r²SCAN+rVV10 gives PbLaO2Br (Cmcm, orthorhombic) a formation energy from the elements of -2.50 eV/atom. r2SCAN gives Pu2Ni2Sn (P4/mbm, tetragonal) a crystallographic density Dx of 12.13 g/cc, a decomposition energy (negative if stable) of 33 meV per atom, an E_coh per atom of 4.21 eV/atom and a DOS at the Fermi level of 1.31 per eV per atom. PBEsol gives NaCuO2 (C2/m, monoclinic) a formation energy from the elements of -1.01 eV/atom. r²SCAN+D4 predicts that GaAlS3 (C2/m) has a crystallographic density Dx of 3.42 g/cc and a decomposition energy (negative if stable) of 28 meV per atom. HSE (33% exact exchange) defect energies in mass action predicts that ZnTe, doped with 10^17.65 cm⁻³ P, grown at 450 °C with anion share 0.35 (remark: an upper limit) has a decimal logarithm of the compensation charge density in cm⁻³ of 12. r2SCAN gives the H_i defect in Gd2Ni2Al (Immm, orthorhombic) a H–host binding energy for a single guest atom of 0.47 eV, a relaxation volume of one H interstitial of 3.1 Å³ and a net cell magnetic moment change ΔM for one added H atom of -0.03 μ_B. VASP (RPBE) gives +1.5%-strained Rh/Ir(111) at 120 °C a center of the d band of -1.73 eV, a minimum site-exchange energy with the second layer of 0.00 eV, an adsorption energy of CO of -1.59 eV and a ν(C–O) of atop CO of 2032 cm-1. DD-r²SCANH gives Li4Ti5O12 (C2/c, monoclinic) a computed electronic band gap of 5.16 eV. In the lab, Li4Ti5O12 (alloy, Fd-3m) shows a band gap of 3.14 eV (film, 295 K, spectroscopic ellipsometry). VASP (PBEsol with hybrid band edges) gives sodium-doped SnSe with a dopant concentration of 10^19.83 cm⁻³, grown at 300 °C and anion share 1 a log10 of the p-type carrier density in 1/cm³ of 19.83, a decimal logarithm of the compensation charge density in cm⁻³ of 15.24 and a μ − μ_sat of 0.111 eV. r²SCAN+rVV10 predicts that ScF3 (Pnma, orthorhombic) has an EST (hole) of 1.43 eV and a depth of the in-gap state of the self-trapped hole of 3.98 eV. r2SCAN gives In2Hf4N3 (R-3m) a net spin moment of 0.00 Bohr magnetons per atom. PBE predicts that L12 LaPd3 (Pm-3m, cubic) has a crystallographic density Dx of 10.05 g/cc, a decomposition energy (negative if stable) of -64 meV per atom, an E_coh per atom of 4.64 eV/atom and a DOS at the Fermi level of 0.25 per eV per atom. optB86b-vdW gives ZrNbSe4 (P2/m, monoclinic) an atomic volume of 23.1 Å^3/atom. r²SCAN+rVV10 predicts that a (111) slab of spinel ZnAl2Se4 has a semilocal ionization energy of 6.85 eV and an electron affinity (semilocal DFT) of 4.77 eV. r2SCAN predicts that Na2NiO2 (Immm, orthorhombic) has an atomic volume of 12.1 Å^3/atom. Experiment gives Na2NiO2 (Cmc21) a volume of 11.84 Å³/atom (diffraction). r2SCAN gives a (112) slab of AcPdAlSi2 (I4mm, tetragonal) a γ_surf of 1.04 J/m². r²SCAN+rVV10 gives SrCa2(O2)3 (C2/c) a net spin moment of 0.00 Bohr magnetons per atom. r²SCAN+rVV10 gives a (121) slab of Li4Ba3As4 (Immm, orthorhombic) a γ_surf of 0.73 J/m². VASP (HSE06) predicts that NV (charge state −1, side C ×2, back Sn) in zinc-blende SiC under an applied strain of (+2, +0.6, +1.2)% has a spin-Hamiltonian parameter D of 1649 MHz, a non-axial zero-field splitting parameter E of 814 MHz and an isotropic hyperfine coupling of ¹³C at C1 of 64.8 MHz. r2SCAN predicts that Rb2Pt3Tl5 (Fmmm, orthorhombic) has an atomic volume of 29.3 Å^3/atom. DD-r²SCANH with spin-orbit coupling predicts that LuAlO3 (Pnma, orthorhombic) has a computed electronic band gap of 9.22 eV. r2SCAN predicts that a (001) slab of SrHf2Pd2 (I4/mmm, tetragonal) has an electron work function of 2.15 eV. r²SCAN+rVV10 gives LiIrP (P4/nmm) an atomic volume of 14.9 Å^3/atom. r²SCAN+rVV10 predicts that Ca(NH2)2 (C2/m, monoclinic) has a crystallographic density Dx of 1.87 g/cc, a decomposition energy (negative if stable) of 10 meV per atom and an E_coh per atom of 3.72 eV/atom. Experimentally, Ca(NH2)2 (anatase type, I41/amd) has a density of 1.74 g/cm³ (pycnometry). the study of adsorption in HSE06+D4 (starting from PBEsol's structures) gives a (001) slab of PrBiOSe2 (P4/nmm, tetragonal) a HSE06-D4 adsorption energy of CO of -0.18 eV. r²SCAN+rVV10 gives PbThOS2 (P4/nmm) a crystallographic density Dx of 8.21 g/cc, a decomposition energy (negative if stable) of 50 meV per atom and an E_coh per atom of 5.92 eV/atom. VASP (PBEsol with hybrid band edges) gives silicon-doped BP with a dopant concentration of 10^20.35 cm⁻³, annealed at 700 °C after growth at 1100 °C, an anion share of 0.5 and a hydrogen partial pressure of 10^−1 bar (remark: in holes, at the solubility limit) a log10 of the doping limit per cubic centimeter of 17.94. r2SCAN gives interstitial H in ErRh4B4 (I41/acd) (remark: 4f moments left out) a H–host binding energy for a single guest atom of -0.78 eV, a relaxation volume of one H interstitial of 3.4 Å³ and a net cell magnetic moment change ΔM for one added H atom of 0.00 μ_B. PBE predicts that a (001) slab of ThReSi (P4/nmm, tetragonal) has an electron work function of 2.51 eV. HSE06, with the vacuum from r²SCAN+rVV10 gives a (001) slab of Bi2ThO4Cl2 (I4/mmm, tetragonal) a HSE06 ionisation potential (IP) of 8.24 eV and an electron affinity χ calculated with HSE06 of 4.96 eV. r2SCAN predicts that CsAlH4 (I4_1/amd, tetragonal) has an atomic volume of 19.0 Å^3/atom. VASP (PBEsol) gives germanium containing 10^18.8 gallium atoms per cm³ as grown in a 10^−2.5 bar hydrogen ambient at 900 °C (remark: an upper limit) a decimal logarithm of the compensation charge density in cm⁻³ of 12.